First-principles data

Hg₃AsS₄Cl in P6₃mc, hexagonal was studied in r²SCAN+rVV10, where its mean atomic volume equals 24.1 Å^3/atom.

SnSiP₂O₈ in C2/m, monoclinic was studied in DFT (r2SCAN), where its mean atomic volume equals 11.7 Å^3/atom.

Within DFT (r2SCAN), ZrCrAgS₄ in Imma, orthorhombic is found to have a mean atomic volume of 20.6 Å^3/atom.

Within DFT (r2SCAN), Sr2Ag(BO3)2 in C2/m is found to have a mean atomic volume of 12.6 Å^3/atom.

SrTlPS₄ in Pnma, orthorhombic was studied in r²SCAN+rVV10, where its mean atomic volume equals 25.3 Å^3/atom. When it is measured, the volume is 25.50 Å³/atom (293 K, diffraction).

Sc₇NCl₁₂ in R3̄, rhombohedral was studied in DFT (r2SCAN), where its mean atomic volume equals 21.3 Å^3/atom.

Ti₃FeSr₆O₁₄ in P4mm, tetragonal was studied in r²SCAN+U, where its mean atomic volume equals 12.8 Å^3/atom.

YBi(BO3)2 in R-3 was studied in DFT (r2SCAN), where its mean atomic volume equals 12.4 Å^3/atom.